| formula | symmetry | case | method | remark | result | experimental value |
|---|---|---|---|---|---|---|
| PtNiGeSi | Pmn21 | - | HSEsol+SOC | - | electronic density of states near the Fermi level (within about 0.2 eV) 0.227 states/eV per atom | - |
| D03 Fe3Ga | Fm-3m | - | r²SCAN+SOC | - | electronic density of states near the Fermi level (within about 0.2 eV) 0.914 states/eV per atom; maximum site-projected spin moment 2.684 μB; maximum on-site orbital magnetic moment (absolute value) 0.074 μB | ordered moment 2.5 μB (for Fe) |
| trigonal Ge2In2S5 | P-3m1 | - | rVV10 | - | lowest q = 0 optical phonon frequency ν_opt (minus sign if imaginary) 32.45 cm⁻¹ | - |
| tetragonal EuRhSi | P4/nmm | - | r²SCAN | - | magnetic moment per atom 2.46 μ_B/atom | - |
| ZrHfN2 | Pmmn | - | PET-OMAD-S (machine-learned potential) | without LO-TO splitting | highest optical phonon frequency at Γ 551 cm⁻¹ | - |
| Zr2SiGeO8 | I-4m2 | +2% biaxial strain in the (110) plane, other dimensions held | r²SCAN | - | static relative permittivity 16.0 | - |
| monoclinic In2TeS4 | C2/m | - | rev-vdW-DF2 | - | lowest q = 0 optical phonon frequency ν_opt (minus sign if imaginary) 42.09 cm⁻¹ | - |
| ScZrZn4Ga2 | P-6m2 | - | MACE-MPA-0 (machine-learned potential) | - | elastic modulus C44 52.75 GPa; Poisson's ratio νH in the Hill approximation 0.290; polycrystalline longitudinal elastic wave velocity vl 4.559 km/s; transverse elastic wave velocity in the polycrystal 2.478 km/s; Debye temperature derived from elastic moduli 320.9 K | - |
| monoclinic PbMn2I6 | C2/m | - | HSE | - | maximum site-projected spin moment 4.706 μB | - |
| tetragonal HfAu2Zn | P4/mmm | - | GGA-PBEsol | - | electronic density of states near the Fermi level (within about 0.2 eV) 0.603 states/eV per atom; mean Fermi velocity ⟨vF⟩ 6.177 10⁵ m/s; unscreened plasma energy averaged over polarisation directions 6.614 eV; basal-plane Drude plasma energy ħω_p 7.152 eV; direction-averaged ρλ 8.506 10⁻¹⁶ Ω m²; resistivity–mean free path product in the basal plane 7.024 10⁻¹⁶ Ω m² | - |
| cubic Ni7Au | Fm-3m | - | GGA-PBEsol | - | electronic density of states near the Fermi level (within about 0.2 eV) 1.681 states/eV per atom; spin polarisation in the vicinity of the Fermi level -80.47 %; modulus of rigidity (Hill average) 92.49 GPa; isotropic Young's modulus in the Voigt–Reuss–Hill (VRH) scheme 243.3 GPa; elastic modulus C11 295.7 GPa; elastic modulus C12 181.8 GPa | - |
| Ti5VAl2C4 | P-3m1 | - | MACE-MPA-0 (machine-learned potential) | - | ΔEf -0.76 eV per atom | - |
| powellite (CaMoO4) | - | - | r²SCAN | - | average high-frequency dielectric constant 3.746; isotropically averaged refractive index n(λ → ∞) 1.935; birefringence (ne − no) 0.003 | refractive index 1.97, size of the birefringence 0.011 (powellite, at 589 nm) |
| monoclinic CsRbLi2HfSe4 | P2 | - | LDA | - | theoretical E_gap 2.48 eV | - |
| tetragonal Ga5PAs4 | I-4 | - | GGA-PBEsol | - | theoretical E_gap 0.69 eV | GaP0.2As0.8 (alloy, F-43m): band gap 1.67 eV (polycrystal, 1e+17 carriers per cm³, 300 K, direct, electroreflectance) |
| MgCuTe2 | Amm2 | - | PET-MAD-S 1.6 (machine-learned potential) | without LO-TO splitting | highest optical phonon frequency at Γ 264 cm⁻¹ | - |
| sinoite (Si2N2O) | - | -0.8% biaxial strain in the (100) plane | r²SCAN | - | strain-induced change in total energy 1.400 meV/atom; direction-averaged in-plane stress σip (positive for tension) -2.364 GPa | - |
| tetragonal SnSi6C | P-42m | -2.4% biaxial strain in the (001) plane | BLYP | - | volume per atom 19.3 Å³/atom | - |
| orthorhombic Hg3BeSe2Te2 | Pmm2 | - | SOGGA | - | ΔEf -0.18 eV per atom | - |
| monoclinic ZrMo2O8 | C2/c | +2% uniaxial strain along [100] | GGA-PBEsol | without LO-TO splitting | highest optical phonon frequency at Γ 998 cm⁻¹ | - |
| cubic Ge3N4 | I-43d | - | GGA-PBEsol | - | ΔEf -0.11 eV per atom | Ge3N4 (phase not stated): formation enthalpy -0.0917 eV/atom (298 K) |
| NbPt2Cu | Pmmm | on the lattice of WPt2Cu | EV93 | - | electronic density of states near the Fermi level (within about 0.2 eV) 0.537 states/eV per atom; mean Fermi velocity ⟨vF⟩ 5.640 10⁵ m/s | - |
| rhombohedral Hf3S3Se2Te | R3 | - | r²SCAN+D3(BJ)-ATM+SOC | - | electron band mass 0.56 m_e | - |
| tetragonal ZrAlC2 | P4/mmm | - | LDA | - | theoretical E_gap 0.00 eV | - |